[GGA-PBEsol] TaAg₃ (space group P-6m2, hexagonal): Debye temperature from elastic constants = 240.9 K
[LDA] CsPdO₆Br (space group P312, trigonal) (remark: doubtful: it includes the strain energy of another functional's geometry): E_form = -0.58 eV atom⁻¹
[LDA] In₂AlTeSe₂ (space group Cm, monoclinic), (001) plane strained biaxially by -2%: computed minimum direct band gap = 1.076 eV
[CHGNet 0.3.0 (machine-learned potential)] CrPd₆In (space group P4/mmm, tetragonal), +1% strain applied along the [100] axis: E_strain = 0.208 meV/atom, tension-positive uniaxial stress = 0.418 GPa
[rVV10] C₁₃H₁₀N₄O₅ (space group C2, monoclinic): cell volume per atom = 9.6 Å³/atom; vs measured: volume = 9.89 Å³/atom (120 K, diffraction)
[GGA-PBEsol] CsS₃Cl (space group R3m, rhombohedral) (remark: doubtful): c-axis lattice parameter = 14.16 angstrom
[HSE06+D3] SiBr4 (space group I-43m), at 2 GPa: computed minimum direct band gap = 5.177 eV, hole conductivity effective mass (directional harmonic mean) = 1.121 m0
[AM05] B8 baria: hole conductivity effective mass (directional harmonic mean) = 0.779 m0
[SCAN] La₂FeCoO₆ (space group R-3, rhombohedral), -1.5% strain applied along the [0001] axis: net magnetic moment μ = 0.50 μB/atom
[r²SCAN] strontium metatantalate (space group P-31m, trigonal), (10-10) plane strained biaxially by +1.2% (remark: doubtful): hole conductivity effective mass (directional harmonic mean) = 4.481 m0
[HSE] PdS₂Br₆ (space group P-1, triclinic), under an applied pressure of 2 GPa: computed minimum direct band gap = 1.998 eV
[PET-OMAD-S (machine-learned potential)] B₄P₂BiSb (space group P3m1, trigonal): bulk elastic modulus = 121 GPa
[r²SCAN] Mg2La2Sb2P (space group I4/mmm): bulk elastic modulus = 56 GPa
[HSE] Sc4PtAg3 (space group P4/mmm): computed E_gap = 0.00 eV
[GGA-PBEsol] CrMg₆ (space group Fm-3m, cubic) (remark: not the ground state): net magnetic moment μ = 0.50 μB/atom
[r²SCAN+SOC] LaCuAl₄Ge₂ (space group R-3m, rhombohedral): cell volume per atom = 19.8 Å³/atom